First-principles data

Measurements on NbC (Fm-3m) find a volume of 11.16 Å³/atom (diffraction). With r2SCAN, we obtain for rock-salt NbC (Fm-3m) a cell volume per atom of 11.2 Å³ per atom.
Calculations on Ti3CN2 (P-3m1) (+0.5% biaxial strain in the (11-20) plane) with PBE yield an out-of-plane strain ε⊥ for the (11-20) orientation of -0.278 %.
Calculations on CuLaSTe (P21/c) ((010) plane strained biaxially by -1.5%) with PBEsol (remark: doubtful: the gap is so narrow that the bands may be inverted) yield an electron band mass of 0.24 mₑ.
With PBE, we obtain for Ti2AlC MAX phase (P63/mmc) (at 3 GPa) a cell volume per atom of 13.7 Å³ per atom.